Computed values

SrMg2Bi2 (space group P-3m1), Sn_Bi, with 25% tin by PBE+D3(BJ) -> calculated widest gap near the Fermi level 0.258 eV, calculated gap between filled and empty levels 0.000 eV
ordered Zr0.5Ti0.5H (space group Pmmm), V_Ti (q = 0), 32-atom cell, chemical potentials of the pure elements by r²SCAN -> formation energy 2.77 eV
LaRu2P2 (space group I4/mmm) by GGA-PBE -> density of states within about 0.2 eV of the Fermi level 0.460 states/eV per atom
monoclinic HfO2 (space group P21/c), (010) surface, 7.7 Å film by GGA-PBE -> ionization energy 3.70 eV
NiAl7(11-20) (space group P-6m2), t_film = 4.2 Å by GGA-PBE -> work function 4.10 eV
ordered Sn0.5Ge0.5Bi2Se4 (space group Cm), sheet, N = 2 layers by revTPSS (remark: doubtful) -> work function 5.62 eV
Rb4Pd3Ni3S8 (space group C2) by HSE -> calculated widest gap near the Fermi level 2.227 eV, calculated gap between filled and empty levels 2.227 eV
Ga2AlP2As(11-20) (space group P3m1), t_film = 3.9 Å by HSE06@PBE -> calculated band gap 2.68 eV
Ga3NAs2 (space group P3m1), Si substituting for As (site 2 of 2), 1 in 8 by rSCAN -> density of states within about 0.4 eV of the Fermi level 0.121 states/eV per atom
tetragonal SrC2 (space group I4/mmm) by PET-MAD-S 1.6 (machine-learned potential) -> volume 19.1 Å³/atom; vs lab value: volume = 19.09 Å³/atom (diffraction)
phenacite-type germanium(IV) nitride, O_N (site 1 of 2), 1/16 substitution by MACE-MPA-0 (machine-learned potential) -> substitution energy -1.79 eV
ordered Mg0.4Zn0.6S0.6Se0.4(11-20) (space group R3m), t_film = 5.9 Å by PW91 -> ionization energy 5.96 eV
Na2HgO2, (110) film, about 7 Å thick, with copper in place of the outermost mercury by GGA-PBE -> net magnetic moment 0.13 μB/atom
LaCuCoGe2 (space group I-4m2) by PET-OMat-S (machine-learned potential) -> elastic constant C44 61.23 GPa
YSc2InN4 (space group I4/mmm), Ca_Sc, 1/8 substitution by LDA (remark: doubtful: it includes the strain energy of another functional's geometry) -> substitution energy 2.38 eV
ordered In0.5Ga0.5P0.5As0.5 (space group Pmm2), Zn_Ga, -1% biaxial strain in the (100) plane ({100} in the parent tetragonal cell), 1/8 doping by GGA-PBE -> lattice constant a 4.097 Å, lattice constant b 4.129 Å, lattice constant c 5.821 Å, mean distance from the doped site to its 4 nearest neighbours 2.442 Å, change in volume per atom -0.149 %
ordered InP0.4As0.6(11-20) (space group R3m), t_film = 8.6 Å by PET-MAD-S 1.6 (machine-learned potential) -> surface energy 0.61 J/m2
CaBi2, (001) film, about 9 Å thick by LDA (remark: doubtful) -> density of states within about 0.2 eV of the Fermi level 0.433 states/eV per atom
ScCdInO4(11-20) (space group R3m), t_film = 3.4 Å by r²SCAN -> calculated smallest direct gap 2.413 eV
Zr2FeB2 (space group P4/mbm) by GGA-PBE -> density of states within about 0.4 eV of the Fermi level 0.422 states/eV per atom, spin polarisation near the Fermi level 7.76 %, largest spin moment on one atom 0.489 μB
ordered SnSe1.25S0.75 (space group Cm) by GGA-PBE -> mean electron effective mass 0.34 m_e
Ta3MoSe8 (space group Cm) by r2SCAN+D3(BJ) -> lattice constant a 25.68 Å, lattice constant b 3.417 Å, lattice constant c 5.936 Å, β of the conventional cell 94.39 °
ordered PbGeSeS0.5Te1.5 (space group Cm) by LDA -> mean distance from Se to its nearest neighbour 2.711 Å, mean distance from S to its nearest neighbour 2.276 Å
Pb5SeTe4 (space group C2/m) by PET-MAD-S 1.6 (machine-learned potential) -> bulk modulus 40 GPa